Computed values

Crystal  Symmetry  Case  Functional  Remark  net magnetic moment μ [μB/atom]  measured
AgCuNi2  Fm-3m, No. 225  -  PBE  -  0.10  -
La2O6RuSc  P4/mmm, No. 123  external pressure of 1.5 GPa  PBEsol  -  0.07  -
CrHfN3Ti  P3m1, No. 156  +2% (0001) biaxial strain  PBE  -  0.28  -
CoRuTa2  P4/mmm, No. 123  -  optB86b-vdW  not the ground state  0.26  -
Na3MnCPO7  P21/m  -  PBEsol  -  0.38  -
BaO6PbRu2  I-42m, No. 121  -  PBEsol  -  0.32  -
L12 MnZn3  Pm-3m, No. 221  ferromagnetic (111) sheets with alternating magnetization  PBEsol  -  0.00  -
MnFe2Pt4Ni5  Pmmm  -  PBE  -  1.18  -
NiAs-type CrTe  -  -2.4% (11-20) biaxial strain  PBE  -  1.62  unstrained CrTe (P63/mmc): saturation moment per atom = 1.2 μB
CeB6  Pm-3m  -  r2SCAN  -  0.15  -
MnFe2Pt2Ni7  Pmm2  -  r2SCAN  -  1.35  -
BiO6Ru2Ti  R3, No. 146  -  PBE  -  0.10  -
BaCrO2  P4/mmm, No. 123  -3% (001) biaxial strain  PBE  -  0.00  -
Fe4MgNiO8  R3m, No. 160  -  PBEsol  doubtful: a reported test of magnetic order or of stability may not show what is said of it  0.43  Fe4MgNiO8 (alloy, Fd-3m): saturation moment per atom = 0.2132 μB (nanostructure, 5 K, SQUID saturation magnetization)
O3TiY  P6_3/mmc, No. 194  -  vdW-DF2  -  0.04  O3TiY (orthorhombic GdFeO3-type perovskite, Pnma): saturation moment per atom = 0.168 μB (single crystal, 5 K, SQUID magnetometry)
CdCuF6Ni  P-31c, No. 163  -  PBE+U  -  0.33  -